Simulation summary

crystal	space group	case	theory	remark	result	measured
lithia	Fm-3m	-	PBE	-	volume 9 Å³ per atom	volume = 8.22 Å³/atom (diffraction)
ZrTi3S8	C222	-0.5% biaxial strain in the (001) plane	LDA	-	density of states within about 0.4 eV of the Fermi level 0.259 states/eV per atom	-
RuMo	P3m1	-	PBE	-	density of states within about 0.2 eV of the Fermi level 0.907 states/eV per atom; Drude plasma energy (mean over directions) 6.202 eV; Drude plasma energy (in the basal plane) 6.882 eV; Drude plasma energy (along c) 4.547 eV; resistivity times mean free path, ρλ (mean over directions) 7.226 10⁻¹⁶ Ω m²; resistivity times mean free path, ρλ (in the basal plane) 5.793 10⁻¹⁶ Ω m²	-
kesterite copper zinc tin selenide	-	(100)-plane biaxial strain: +3%	PBEsol	-	lattice constant c 11.66 Å; density 5.619 g/cm³; mean distance to the nearest neighbour 2.441 Å; shortest distance from Sn to its first shell of neighbours 2.604 Å; longest distance from Sn to its first shell of neighbours 2.604 Å; strain normal to the (100) plane -3.927 %	unstrained Cu2ZnSnSe4 (I-4): density = 5.67 g/cm³; unstrained Cu2ZnSnSe4 (I-4): a = 5.694, c = 11.353 Å (300 K, powder XRD)
SSe3Si2	C2	-	HSE06@PBE	-	calculated smallest direct gap 3.390 eV	-
SSeW	-	2D form, +1.6% equibiaxial in-plane strain	PET-MAD-S 1.6 (machine-learned potential)	without LO-TO splitting	highest zone-center phonon frequency 402 cm⁻¹	-
niobium iron antimonide	F-43m	-	MACE-MPA-0 (machine-learned potential)	-	lowest optical phonon at the zone centre (negative if imaginary) 180.8 cm⁻¹	-
GeVZn2	P4/mmm	-	PBE	-	density of states within about 0.2 eV of the Fermi level 0.885 states/eV per atom; mean Fermi velocity 2.851 10⁵ m/s; spin polarisation near the Fermi level 58.16 %; largest spin moment on one atom 0.864 μB	-
CoTi	P-6m2	-	PBE	-	density of states within about 0.2 eV of the Fermi level 1.400 states/eV per atom; mean Fermi velocity 2.149 10⁵ m/s	-
silicon dioxide	P6222	under 4 GPa	SevenNet-0 (machine-learned potential)	-	enthalpy relative to the P63/mmc structure -81.41 meV/atom	-
Ga2InP3	R3	-	PBE+D3(BJ)	-	calculated band gap 1.0 eV	-
Al2NiZn	P21/m	(010)-plane biaxial strain: -2%	PBE	-	density of states within about 0.2 eV of the Fermi level 0.321 states/eV per atom; energy relative to the unstrained cell 6.332 meV/atom; mean in-plane stress, positive in tension -3.472 GPa	-
AlGaInP3	Imm2	-	MS2	-	hole mass (harmonic mean over directions) 0.269 m_e	-
V2CN	P4/mmm	-1.6% biaxial strain in the (110) plane	PET-OMat-S (machine-learned potential)	-	energy relative to the unstrained cell 10.09 meV/atom; mean in-plane stress, positive in tension -11.88 GPa	-
Li2NbO6Ta	R3	uniaxial strain ε = +0.8% along [0001]	PBE	-	mean transverse strain -0.207 %	-
AuZn2	I4/mmm	uniaxial strain ε = +2.25% along [110]	LAK	-	density of states within about 0.2 eV of the Fermi level 0.245 states/eV per atom; mean Fermi velocity 12.72 10⁵ m/s	-
GeO4Pb	Cmmm	-	LDA	-	lattice constant a 6.564 Å; lattice constant b 6.684 Å; lattice constant c 3.127 Å; density 8.322 g/cm³; mean distance to the nearest neighbour 1.931 Å	-
CdGa2O6Zn2	R3m	-	HSE06	-	calculated band gap 1.9 eV	-
GaAl3As4	Cm	Cm order with 46% unlike pairs	PBE	-	calculated band gap 1.5 eV	Ga0.25Al0.75As (alloy, F-43m): band gap = 2.0 eV (300 K, indirect, Schottky barrier photoresponse)
H2LiZn	P4/mmm	-	PBEsol	-	calculated band gap 0.0 eV	-
FeMnNi5Pd	P4/mmm	(100)-plane biaxial strain: -0.8%	PBEsol	-	density of states within about 0.2 eV of the Fermi level 0.705 states/eV per atom; spin polarisation near the Fermi level -38.03 %; largest spin moment on one atom 3.435 μB; energy relative to the unstrained cell 1.365 meV/atom; mean in-plane stress, positive in tension -2.375 GPa	-
GeN2OTi	Cm	-	r2SCAN	-	shortest distance from O to its first shell of neighbours 1.760 Å; longest distance from O to its first shell of neighbours 1.818 Å	-
CuGaSi	P-43m	-	r2SCAN	doubtful: it includes the strain energy of another functional's geometry	formation energy 0.1 eV per atom	-
face-centered cubic palladium	-	under 3 GPa	PBE+SOC	-	density of states within about 0.2 eV of the Fermi level 2.085 states/eV per atom; mean Fermi velocity 2.865 10⁵ m/s	-